Simulation summary

compound & space group & system & experiment & method & result \\
\hline
NZr$_3$ & R-3c, no. 167 & - & - & MACE-MPA-0 (machine-learned potential) & G$_{Hill}$ 55.63 GPa; Hill-averaged Young's modulus 146.7 GPa; elastic stiffness constant C$_{11}$ 205.0 GPa; elastic stiffness constant C$_{12}$ 102.5 GPa; elastic stiffness constant C$_{13}$ 91.71 GPa; elastic stiffness constant C$_{33}$ 231.3 GPa \\
Ca$_2$OTe & P4/nmm, no. 129 & - & - & SCAN & effective mass of electrons 0.36 mₑ \\
hexagonal SeZn & - & -4.5% biaxial strain parallel to (10-10) & unstrained SeZn (wurtzite, P63mc): a = 3.98, c = 6.53 Å, density = 5.266 g/cm³ & r2SCAN meta-GGA & unit-cell edge length c 6.276 Å; D$_{calc}$ 5.554 g/cm3; ⟨d$_{NN}$⟩ 2.400 Å; shortest Se nearest-neighbour distance 2.400 Å; distance from Se to its farthest first-shell neighbor 2.441 Å; ε$_⊥$ (normal to the (10-10) plane) 3.978 % \\
Bi$_2$Br$_9$Cs$_3$ perovskite & - & +3% biaxial strain parallel to (0001) & unstrained Bi2Br9Cs3 (trigonal layered perovskite derivative, P-3m1): optical gap = 2.6 eV (powder, UV-vis diffuse reflectance) & GW (G0W0 from r2SCAN) & calculated minimum vertical band gap 4.224 eV \\